| Crystal | Symmetry | Case | experiment | Method | Remark | Result |
|---|---|---|---|---|---|---|
| MgSr2Zn | Fm-3m, cubic | - | - | LDA (VWN)+SOC | - | DOS within ~0.2 eV of E_F 0.712 states/eV per atom; mean magnitude of the group velocity on the Fermi surface 4.449 10⁵ m/s |
| Sn3GeS2Se6 | P3m1, trigonal | +0.8% (0001) biaxial strain | - | rVV10 | - | energy relative to the unstrained structure 1.034 meV atom⁻¹; mean in-plane stress σ_∥ (positive = tensile) 0.767 GPa |
| YFe2GeSi | I4mm, tetragonal | +1.5% (001) biaxial strain | - | DFT (r2SCAN) | doubtful: it relaxed to a cell whose proportions differ from the given one's by over 8% | DOS within ~0.2 eV of E_F 0.309 states/eV per atom; DOS spin polarization near E_F -1.50 %; maximum local spin moment 2.728 Bohr magnetons; energy relative to the unstrained structure 5.134 meV atom⁻¹; mean in-plane stress σ_∥ (positive = tensile) 3.304 GPa |
| NaSrP | F-43m, cubic | - | - | hybrid DFT (HSE06) | - | calculated E_g^dir 2.534 eV |
| NaHSe | I4mm | - | - | vdW-DF2 | doubtful | directional harmonic mean hole mass ⟨1/m_h*⟩⁻¹ 1.173 mₑ |
| Cu3Au-type TiIr3 | - | 20 GPa | TiIr3 (Pm-3m) at ambient pressure: volume = 14.36 Å³/atom (diffraction) | hybrid DFT (HSE06) | - | volume per atom 13.4 Å³/atom |
| ScLiSTe | R-3m | - | - | DFT (LDA) | - | volume per atom 21.1 Å³/atom |
| SrScCuTe3 | Cmcm, orthorhombic | - | - | DFT-PBEsol | - | volume per atom 26.7 Å³/atom |
| MoP2 | Cmc21 | -1% biaxial strain in the (100) plane | - | DFT (r2SCAN) | - | largest Mo–ligand distance in the first coordination shell 2.490 Å; perpendicular strain ε_⊥ along the (100) normal 0.625 % |
| CaYZn | Cm | - | - | DFT (r2SCAN) | - | lattice constant a 5.089 Å; unit-cell parameter b 5.088 Å; cell parameter along the c axis 7.021 Å; ρ 3.809 g cm⁻³; mean NN distance 3.077 Å; mean separation ⟨d⟩ between yttrium and its 4 closest neighbors 3.018 Å |
| H2GaBr5 | P1, triclinic | - | - | HSE06+D3(BJ) | - | B_0 7 GPa |
| SrCoCu2O4 | P4/mmm, tetragonal | - | - | CHGNet 0.3.0 (machine-learned potential) | without LO-TO splitting | highest Γ-point phonon frequency 558 cm-1 |
| TaWAl | Fmm2, orthorhombic | - | - | r2SCAN+SOC | - | DOS within ~0.2 eV of E_F 0.382 states/eV per atom |
| sphalerite-type CdTe | - | +3.38% [001]/[110] shear strain | - | DFT (r2SCAN) | - | wavenumber of the lowest-lying optical phonon at the Brillouin zone centre (negative if imaginary) 134.9 cm-1 |
| LaAg2Au2 | Immm, orthorhombic | - | - | DFT-PBEsol | - | B_0 100 GPa |
| Ba2STe | R-3m, rhombohedral | - | - | DFT (LDA) | - | volume per atom 35.5 Å³/atom |
| Ba2Mn3As2O2 | I-4m2, tetragonal | - | - | DFT-PBEsol | - | enthalpy of formation -1.29 eV atom⁻¹ |
| RbH2SeI | Pmma, orthorhombic | - | - | PBEsol+SOC | - | directional harmonic mean hole mass ⟨1/m_h*⟩⁻¹ 1.117 mₑ |
| MoN | P6_3/mmc, hexagonal | -1.2% (11-20) biaxial strain | - | DFT (r2SCAN) | - | wavenumber of the lowest-lying optical phonon at the Brillouin zone centre (negative if imaginary) 117.1 cm-1 |
| Ta2Nb3W | Cm, monoclinic | - | - | revTPSS | - | DOS within ~0.4 eV of E_F 1.180 states/eV per atom |
| Cd3ZnTe4 | Amm2, orthorhombic | - | - | hybrid DFT (HSE06) | - | calculated E_g^dir 1.548 eV |
| Cd2Hg2SSe3 | P3m1, trigonal | - | - | Stillinger-Weber (force field) | - | volume per atom 27.1 Å³/atom |
| Hf4N | Cmmm, orthorhombic | - | - | DFT-PBEsol | - | volume per atom 18.1 Å³/atom |
| ZrTiNi2Ge4 | P4mm, tetragonal | 10 GPa | - | DFT (r2SCAN) | - | volume per atom 14.3 Å³/atom |
| ZrTi | P4/mmm, tetragonal | - | - | DFT (LDA) | - | volume per atom 18.8 Å³/atom |
| Rb2OsO2F4 | C2/m, monoclinic | - | - | DFT (r2SCAN) | - | volume per atom 16.4 Å³/atom |
| TiMo2Se6 | P3m1, trigonal | - | - | DFT (LDA) | - | volume per atom 19.7 Å³/atom |
| MoAg | Amm2 | - | - | r2SCAN-L | doubtful: it includes the strain energy of another functional's geometry | enthalpy of formation 0.50 eV atom⁻¹ |
| CuPb2As3 | Cc, monoclinic | - | - | MACE-MPA-0 (machine-learned potential) | - | VRH shear modulus G 12.37 GPa; VRH Young's modulus 34.30 GPa; maximum zone-centre vibrational frequency of the computational cell 231.1 cm-1; VRH Poisson's ratio 0.386; polycrystalline longitudinal sound velocity 3.106 km/s; polycrystalline shear wave velocity 1.339 km/s |
| Mg3Pd2In | P4/mmm, tetragonal | - | - | DFT-PBEsol | - | basal-plane ρλ 10.47 10⁻¹⁶ Ω m²; ρ × λ parallel to the c axis 11.50 10⁻¹⁶ Ω m²; VRH Poisson's ratio 0.400; polycrystalline longitudinal sound velocity 3.665 km/s; polycrystalline shear wave velocity 1.498 km/s; θ_D from the mean sound velocity 193.8 K |
| In3Al3N2Sb4 | P3m1, trigonal | - | - | DFT (r2SCAN) | - | wavenumber of the lowest-lying optical phonon at the Brillouin zone centre (negative if imaginary) -160.8 cm-1 |
| AgBiOSe | P4/nmm | - | - | rVV10 | - | wavenumber of the lowest-lying optical phonon at the Brillouin zone centre (negative if imaginary) 28.21 cm-1 |